Calculated properties

1. scandium gallium nitride ScGaN2 (space group R-3m): DFT (PBEsol) calculated band-gap energy 1.35 eV
2. CoNiTi2O6 (space group R3), +4.5% shear strain between [1-100] and [11-20]: MACE-MPA-0 (machine-learned potential) ΔE vs. the undeformed cell 5.149 meV/atom, τ_shear 3.505 GPa
3. fluorite-type PtGa2 (space group Fm-3m): DFT-LDA cell volume per atom 17.0 Å^3/atom [observed: volume 17.21 Å³/atom (diffraction)]
4. In5GaSe5S (space group P3m1), +3% uniaxial strain along [1-100]: PBE+D3(BJ) mean transverse strain ε_trans -0.857 %